| Formula | Space group | System | Theory | Remark | E_f [eV per atom] | observed |
|---|---|---|---|---|---|---|
| monoclinic Cd3 Pb1 S6 Sn2 | Pm | - | PET-MAD-S 1.6 (machine-learned potential) | - | -0.61 | - |
| orthorhombic Cl1 O1 Ti1 | Pmmn | - | r²SCAN+D3(BJ) | - | -2.60 | formation enthalpy -761.5 kJ/mol (FeOCl type, 298 K) |
| monoclinic Al2 Ga1 In1 N6 Sc2 | Cm | - | DFT (r2SCAN) | doubtful: it includes the strain energy of another functional's geometry | -1.23 | - |
| monoclinic ordered MoSe0.75Te1.25 | Pm | - | r²SCAN+rVV10 | doubtful: it includes the strain energy of another functional's geometry | -0.37 | - |
| K2AgSbCl6 | Fm-3m | - | PET-OMat-S (machine-learned potential) | - | -1.39 | - |
| orthorhombic Mo1 Se1 Te1 | Pmma | ultrathin sheet, 1 layer | PET-OMAD-S+D3(BJ) (machine-learned potential) | - | -0.28 | - |
| monoclinic Al5 In1 N6 | Pm | - | PET-MAD-S 1.6 (machine-learned potential) | - | -1.33 | - |
| tetragonal Nb1 O12 Sr4 Ta1 Ti2 | I4/mmm | - | MACE-MPA-0 (machine-learned potential) | - | -3.16 | - |
| monoclinic Bi1 Sb2 Sc1 Se3 Te3 | Pm | - | DFT (PBE) | - | -0.52 | - |
| NbWTe4 | Cm | sheet, 1 layer | vdW-DF-C09 | doubtful: it includes the strain energy of another functional's geometry | -0.06 | - |
| trigonal Re1 S1 Se1 | P-3m1 | - | r²SCAN+rVV10 | doubtful: it includes the strain energy of another functional's geometry | -0.25 | - |
| monoclinic Al3 As3 Ga2 P2 | Cm | - | DFT (PBE) | - | -0.47 | - |
| V6BiSb3 | R3m | - | optB86b-vdW | doubtful: it includes the strain energy of another functional's geometry | -0.06 | - |
| cubic In1 Li1 | Pm-3m | - | DFT (r2SCAN) | - | -0.35 | - |
| NiAs-type CrSb | - | - | MACE-MPA-0 (machine-learned potential) | - | 0.09 | formation enthalpy -6 kJ/mol (give or take 0.028, at 298 K, by direct synthesis calorimetry) |
| In4Te2SeS | Cm | - | PBEsol+D3 | doubtful: it includes the strain energy of another functional's geometry | -0.38 | - |
| rhombohedral Ga1 O3 Sc1 | R3c | - | AM05 | - | -2.69 | - |
| monoclinic O7 P2 Ti1 | P21 | - | DFT (PBE) | - | -2.46 | - |
| trigonal Al1 C2 In3 O2 | P3m1 | - | DFT (PBEsol) | - | -0.24 | - |
| triclinic Cd1 Hg2 S6 Zn3 | P1 | - | DFT (r2SCAN) | - | -0.68 | - |
| monoclinic Hf1 Nb2 O8 V1 | P2/m | - | DFT (PBEsol) | - | -2.86 | - |
| monoclinic Mo3 Re1 S3 Se2 Te3 | Cm | - | PBE+D3(BJ) | - | -0.52 | - |
| tetragonal Co2 Si2 Zr1 | I4/mmm | - | PET-OMat-S (machine-learned potential) | - | -0.80 | - |
| orthorhombic Cr2 Hf3 N8 Ti3 | Immm | - | DFT (PBEsol) | - | -1.59 | - |
| 1T-VS2 | - | - | DFT-LDA | - | -1.07 | - |
| BaMg4Y | P-6m2 | - | DFT (r2SCAN) | doubtful: it includes the strain energy of another functional's geometry | -0.03 | - |
| 2H-SnS2 | P-3m1 | - | PBE+D3(BJ) | - | -0.54 | formation enthalpy -167 kJ/mol (298 K) |
| orthorhombic As4 Fe2 K1 Mn2 Na1 | Cmm2 | - | DFT-LDA | doubtful: it includes the strain energy of another functional's geometry | -0.28 | - |
| rhombohedral Cd1 Cl2 | R-3m | - | DFT (PBE) | doubtful: it includes the strain energy of another functional's geometry | -1.13 | formation enthalpy -389 kJ/mol, or -1.34 eV/atom (C19, 298 K) |
| monoclinic As2 Ga1 In4 Sb3 | Cm | - | DFT-LDA | - | -0.14 | - |
| Ga2AlP2Sb | P3m1 | - | PET-OMat-S (machine-learned potential) | - | -0.32 | - |
| HfTi2N3 | P2/m | - | DFT (r2SCAN) | - | -1.90 | - |